1. fluorite CdF2 (Fm-3m): DFT (PBEsol) E_form -2.17 eV/atom [experiment: formation enthalpy = -700.4 kJ/mol (C1 (fluorite), 298.15 K)]
2. Ca2PI (P-3m1): DFT (PBEsol) compression modulus 34 GPa
3. orthorhombic CoIrRuNb (Pmmm), external pressure of 4.5 GPa: HISS V/N 13.2 A^3/atom
4. In2GaTe3 (P-3m1), +1% biaxial strain in the (0001) plane: HSE06 hybrid DFT calculated bandgap 0.00 eV
5. NaInSeTe (I212121): SCAN+rVV10 (remark: doubtful: it includes the strain energy of another functional's geometry) E_form -0.78 eV/atom
6. rhombohedral Sn5SSe3Te (R3m), -1.5% [0001] uniaxial strain: DFT (PBEsol) E(ε) − E(0) 0.959 meV/atom, uniaxial stress (+ tensile, − compressive) -0.732 GPa
7. rhombohedral Zr3Si4C7 (R3m): DFT (PBEsol) V/N 12.7 A^3/atom
8. tetragonal ZrOSe (P4/nmm): HSE06 hybrid DFT calculated bandgap 1.39 eV
9. tetragonal W3Mo2Ta (P4/mmm): optB88-vdW V/N 16.3 A^3/atom
10. omega-phase Ti, +2.4% [1-100] uniaxial strain, lateral dimensions fixed: DFT (PBEsol) (remark: doubtful: the average over energy may be far from the value at the Fermi level itself, and can even change the other way) density of states within about 0.2 eV of the Fermi energy 1.006 states/eV per atom
11. beta-TeO3, (10-10) biaxial strain, ε = +1.6%: rMS-RPBEl V/N 12.5 A^3/atom [experiment: unstrained TeO3 (R-3c): volume = 11.27 Å³/atom (diffraction)]
12. tetragonal ZnMnSi (I4/mmm): r2SCAN meta-GGA E_form 0.07 eV/atom
13. La2GaSi3 (Pmm2): HSE06 hybrid DFT calculated bandgap 0.00 eV
14. tetragonal Sc2O2ClBr (P4mm): MACE-MPA-0 (machine-learned potential) V/N 19.1 A^3/atom
15. fluorite-type CoSi2 (Fm-3m), +4.5% shear strain between [110] and [001]: HSE03 (remark: without LO-TO splitting) highest optical phonon frequency at Γ 359 cm⁻¹
16. trigonal Sc3As2Bi (P-3m1): MACE-MPA-0 (machine-learned potential) compression modulus 76 GPa
17. orthorhombic AlGa2As3 (C2221): r²SCAN+D4+SOC electron effective mass m* 0.08 m0
18. Fe2PtPd (P4/mmm): r²SCAN+SOC calculated bandgap 0.00 eV
19. monoclinic ZnCdMgS3 (Cm): DFT (PBEsol) polycrystalline transverse sound velocity 2.413 km s⁻¹, Debye characteristic temperature from elastic data 288.1 K
20. rhombohedral Bi2Sr3S4Te2 (R-3m): HSE06+D3(BJ) calculated lowest direct band-gap energy E_dir 1.350 eV, hole effective mass (harmonic mean over directions) 0.626 m0, Hill-averaged shear modulus GH 30.63 GPa, Hill Young's modulus EH 75.92 GPa, single-crystal elastic constant C11 96.25 GPa, single-crystal elastic constant C12 25.34 GPa
21. CsCl-type MgAu: HSE06 hybrid DFT E_form -0.59 eV/atom
22. monoclinic NbCrSr2O6 (C2/m): HSE06 hybrid DFT (remark: not the ground state) V/N 12.2 A^3/atom
23. Ag2HgSiO4 (I-42m): BLYP E_form -1.22 eV/atom
24. trigonal W2InScO8 (P-3m1): evGW0@r²SCAN calculated lowest direct band-gap energy E_dir 7.142 eV